C3H7N9O (P21/c): calculated and measured properties

Volume: calculated: r²SCAN+rVV10 9.03 Å³/atom | measured: 9.92 Å³/atom (298 K, diffraction)